DFT results

MgO (Fm-3m) / DFT-LDA / Hill shear modulus: 136.8 GPa / aggregate Young's modulus Y (VRH): 325.0 GPa / c11: 328.2 GPa / c12: 95.75 GPa / c44: 152.6 GPa; vs measured: shear modulus = 130 GPa (periclase, 298 K), Young's modulus = 320 GPa (cubic), C11 = 289 GPa (single crystal, 293 K), C12 = 95.1 GPa (rock salt, single crystal, 300 K, Brillouin light scattering with XRD), C44 = 148 GPa (single crystal, 298 K, adiabatic)